First-principles data

compound; space group; system; method; result; measured
Ca3HfAs2F4; P-3m1; -; r²SCAN; "calculated density 5.05 g/cm³; energy relative to competing phases 27 meV atom⁻¹; cohesive energy Ec 5.25 eV/atom"; -
DyNbB4 (10-12); P6/mmm; -; GGA-PBEsol; work function Φ 3.8 eV; -
Sr2Pb; Fm-3m; (331) surface; r²SCAN; E_surf 0.5 J m⁻²; -
Ca2ZrSnN4; R-3m; -; r²SCAN+rVV10; calculated minimum direct energy gap 2.09 eV; -
YCdScO4; Pnma; -; r²SCAN; total magnetic moment per atom 0.0 μB/atom; -
MgHgSi2As4 (100); I-4; -; r²SCAN; E_surf 0.8 J m⁻²; -
HgTe6; C2; -; AMSET without the carriers' screening of phonons (r²SCAN's bands fitted to HSE06's, with spin-orbit coupling); "AMSET-predicted Seebeck coefficient α at 300 K for 10¹⁹ cm⁻³ electron doping -288 uV/K; inverse electron lifetime due to polar phonons in the impurity-free crystal at 300 K 30.6 per ps; fraction of electron scattering due to polar phonons in the pure crystal at 300 K 79 %; electrical conductivity at an electron concentration of 10¹⁹ cm⁻³ and 300 K (AMSET) 86 S/cm"; -
CuMgO2; Cmme; -; r²SCAN+U; ΔEf -1.9 eV/atom; -
ordered Mg0.5Cd0.5I2; I-4; -; r²SCAN+rVV10; incompressibility 12 GPa; -
monoclinic magnesium pyroborate; -; -; r²SCAN, of the electrons alone, at long wavelengths; "birefringence Δn 0.062; n 1.639"; refractive index = 1.639 (suanite, at 589 nm, biaxial crystal)
Pb3Cu8ZnO8; P2/c; -; r²SCAN+U; "calculated density 7.57 g/cm³; energy relative to competing phases 40 meV atom⁻¹"; -
sodium orthotantalate; C2/c; -; HSE; calculated band gap Eg 6.4 eV; -
nitrous oxide; Pnma; -; HSE06 with spin-orbit coupling; "valley splitting at the valence band maximum (HSE06) 0.000 meV; relative weight of the Rashba component in the HSE06 conduction-band-edge spin texture 0.00 %; Rashba contribution to the spin texture at the valence band edge (HSE06) 0.00 %"; -
orthorhombic gallium(III) selenide; Imm2; -; r²SCAN with independent particles and HSE06's gap; "polarization-dependent absorption edge shift 0.89 eV; IPA optical dielectric constant 7.20; photovoltaic efficiency limit for an absorber thickness of 500 nm 20.3 %; linear absorption coefficient at a wavelength of 589 nm 1.26 per μm"; Ga2Se3 (phase not stated): electronic permittivity = 8.9
CaYTe2; P4/mmm; -; r²SCAN; "shear modulus 31 GPa; Young's modulus 78 GPa"; -
gallium(III) sulfide; Cmc2_1; -; r²SCAN; incompressibility 34 GPa; Ga2S3 (Cc): bulk modulus = 47 GPa (powder, high-pressure X-ray diffraction)
ordered ZnSe0.25S0.75; P-43m; temperature: 300; Boltzmann equation in PET-MAD, on a structure that the potential relaxed and DFT didn't; "relative weight of the Wigner coherence term in κ_lat at 300 K (BTE with an ML interatomic potential) 1.00 %; four-phonon scattering rate normalized to the total rate for heat-carrying phonons at 300 K (BTE with MLP force constants) 13.0 %; phonon mean free path at 50% cumulative lattice thermal conductivity at 300 K (BTE, machine-learning potential) 279.8 nm; κ_lat (a axis, 300 K, MLIP-BTE) 20.98 W/mK; MLIP-based phonon thermal conductivity in the b direction at 300 K from Boltzmann transport theory 20.98 W/mK; c-axis κ_lat at 300 K from Boltzmann transport with a machine-learned force field 20.98 W/mK"; -
TiTa3; C2/m; -; r²SCAN; ΔEf 0.0 eV/atom; -
In4Sn; I4/m; -; r²SCAN+rVV10; "transport spin polarization (negative if minority spins dominate) 0.00 %; rms Fermi velocity 14.57 10⁵ m/s; lowest plasma frequency ωp along any direction 9.08 eV; ρλ product 7.8 10⁻¹⁶ Ω m²; ρλ along the best axis 7.4 10⁻¹⁶ Ω m²; ρ0λ along the worst transport axis 8.9 10⁻¹⁶ Ω m²"; -
BeAl2Ta2O9; R-3c; -; r²SCAN; ΔEf -3.1 eV/atom; -
Mn6Al5Si6; I4/mmm; -; r²SCAN+rVV10; "calculated density 5.26 g/cm³; energy relative to competing phases 23 meV atom⁻¹; cohesive energy Ec 4.35 eV/atom; DOS at EF 0.23 per eV per atom"; -
LaYNb2O2N4; Pmc21; (100) surface; r²SCAN; E_surf 1.5 J m⁻²; -
CeHfTaO6; P312; -; HSE; calculated band gap Eg 4.0 eV; -
CaGdTiTaO7; Imma; -; r²SCAN with the gap of HSE06, with independent particles; "optical constant k of the film at 193 nm 0.99; film RI at 193 nm 2.32"; -